Simulation summary

RPBE run on ordered MnGa₀.₅Al₀.₅ in #47, magnetic moments reversed on every other (100) plane finished: average volume per atom = 14.1 Å³/atom
DFT (PBEsol) run on HfZr2TaO8 in P-4m2 finished: crystal density = 8.573 g/cc, avg. NN distance rNN = 2.066 Å, unit-cell parameter a = 3.567 Å, unit-cell edge length c = 10.20 Å, mean distance d_avg of the 4 nearest atoms from the Ta site = 2.043 Å
DFT-LDA run on WBC in #187 finished: average volume per atom = 8.8 Å³/atom
DFT-LDA run on cesium aluminum hydride in #36 finished: hole effective mass (harmonic mean over directions) = 0.680 mₑ
PBE0 run on In₂GaAlSb₄ in #115, ε = +3% along [001], all other strain components zero finished: theoretical VBM–CBM gap = 0.00 eV
DFT (PBE) run on ordered Zr₀.₅Ti₀.₅Si₂ in #22, -0.8% uniaxial strain parallel to [010] finished: unit-cell parameter a = 4.977 Å, unit-cell edge length b = 8.444 Å, unit-cell edge length c = 8.798 Å, crystal density = 4.517 g/cc, avg. NN distance rNN = 2.607 Å, shortest Ti–X distance (X in the first shell) = 2.639 Å
DFT-LDA run on WC-type niobium nitride finished: compression modulus = 354 GPa [observed: NbN (hexagonal epsilon-NbN, P63/mmc): bulk modulus 373.3 GPa (ceramic, 300 K, ultrasonic interferometry)]
DFT (PBE) run on PbSnSeTe in #160 finished: theoretical VBM–CBM gap = 0.23 eV
DFT (r2SCAN) run on Sc₂YInO₆ in #146, +1.5% biaxial strain parallel to (0001) finished: ε⊥ (normal to the (0001) plane) = -1.442 %
DFT (r2SCAN) run on Ti₄Ir₇Co in #12, in the unit cell of Sc₄Ir₇Co finished: density of states within about 0.4 eV of the Fermi energy = 1.247 states/eV per atom
MACE-MPA-0+D3(BJ) (machine-learned potential) run on Sc2HfSiO7 in Cm finished: wavenumber of the lowest-lying optical phonon at the Brillouin zone centre (negative if imaginary) = 87.18 cm⁻¹
PBE+D3(BJ) run on gallium telluride in #194, in the unit cell of GaSe finished: compression modulus = 71 GPa [observed: GaTe (C2/m): bulk modulus 36.1 GPa (high-pressure diffraction)]
WC run on Sc₂BN₃ in #156 finished: theoretical VBM–CBM gap = 1.78 eV
DFT (r2SCAN) run on VNiSi in #216 finished: formation energy per atom = -0.37 eV/atom
DFT (PBEsol) run on Nb₅N₆ in #193, -1.5% biaxial strain parallel to (0001) finished: theoretical VBM–CBM gap = 0.00 eV
DFT (PBEsol) run on TiCo₂Ni in #123 finished: unit-cell parameter a = 3.549 Å, unit-cell edge length c = 3.539 Å, crystal density = 8.363 g/cc, avg. NN distance rNN = 2.506 Å, shortest Co–X distance (X in the first shell) = 2.506 Å, distance from cobalt to the furthest atom in its first coordination sphere = 2.509 Å
TPSS run on MoCoAl₁₀ in #148, +2.4% biaxial strain parallel to (0001) finished: average volume per atom = 15.4 Å³/atom
DFT (PBEsol) run on MnNiF₄ in #65, +2.25% biaxial strain parallel to (100) finished: average volume per atom = 12.1 Å³/atom
rev-vdW-DF2 run on PtPdTeSe₃ in #7, +2% biaxial strain parallel to (001) finished: density of states within about 0.4 eV of the Fermi energy = 0.258 states/eV per atom, strain energy per atom = 5.802 meV per atom, average in-plane stress (σxx + σyy)/2 (tensile > 0) = 2.012 GPa
DFT-LDA run on Cu₂Al₃ in #164, +0.8% biaxial strain parallel to (0001) finished: average volume per atom = 14.4 Å³/atom
DFT (PBEsol) run on Ag₃NbSe₄ in #44 finished: formation energy per atom = -0.23 eV/atom
DFT (PBEsol) run on ordered PtGe₀.₅Si₀.₅ in #26, +2% biaxial strain parallel to (001) finished: unit-cell parameter a = 3.727 Å, unit-cell edge length b = 6.143 Å, unit-cell edge length c = 5.547 Å, crystal density = 12.84 g/cc, avg. NN distance rNN = 2.442 Å, shortest Ge–X distance (X in the first shell) = 2.497 Å
DFT (PBEsol) run on Co₃PO₇ in #160, in the unit cell of Fe₃PO₇ finished: density of states within about 0.4 eV of the Fermi energy = 0.878 states/eV per atom, near-EF spin polarization = -43.95 %, maximum site-projected spin moment = 2.824 μB
DFT (PBE) run on zinc metavanadate in #5, ε = +1.5% along [001], all other strain components zero finished: effective mass of electrons = 3.16 mₑ